Crystal, Symmetry, Functional, Volume [Å³/atom], measured
Sb4S3, Pnma, r²SCAN+D4, 31.0, -
MnAl3, Pm-3m, r2SCAN meta-GGA, 14.8, -
α-Ti, P63/mmc, r2SCAN meta-GGA, 17.3, volume = 17.66 Å³/atom (diffraction)
Pr2SiO4(CN2), P-1, r²SCAN+rVV10, 13.4, -
HoFe2Si2, I4/mmm, r2SCAN meta-GGA, 15.4, -
Nd2MgNiO6, P21/c, r²SCAN+U, 11.2, -
NaCaMnO4, Pnma, r²SCAN+U, 14.0, -
ScAs5O14, Pnma, r2SCAN meta-GGA, 13.6, -
KNd3Te4, R-3m, r²SCAN+rVV10, 34.1, -
Mg2Zn3Sn2, R3m, r²SCAN+rVV10, 20.3, -
Cu2HgSiS4, Pmn21, r2SCAN meta-GGA, 19.2, -
trirutile ZnTa2O6, -, r²SCAN+rVV10, 11.4, ZnTa2O6 (Pbcn): volume = 11.32 Å³/atom (diffraction)
Na4Sn, I4/m, r2SCAN meta-GGA, 28.9, -
Rb5CuI4, I4/mmm, r²SCAN+rVV10, 47.8, -
monoclinic BaBiO3, C2/m, r²SCAN+rVV10, 16.4, volume = 16.42 Å³/atom (diffraction)
CsNa2AsO4, I-42m, r²SCAN+rVV10, 16.4, -
InSb3Se6, R3m, HSE06+D3, 25.2, -
orthorhombic MoB, -, optB86b-vdW, 10.3, MoB (I41/amd): volume = 10.23 Å³/atom (diffraction)
TiP-type HfAs, P63/mmc, r2SCAN meta-GGA, 19.8, -
Y3GaTe2, C2/m, r2SCAN meta-GGA, 28.6, -
WF6, Pnma, r²SCAN+rVV10, 13.5, volume = 14.36 Å³/atom (diffraction)
MgCN2, R-3m, HSE06 hybrid DFT, 10.9, -
cubic Sb2O3, -, HSE06+D3, 16.5, volume = 17.10 Å³/atom (diffraction)
Ga2GeS, I-42d, HSEsol, 21.6, -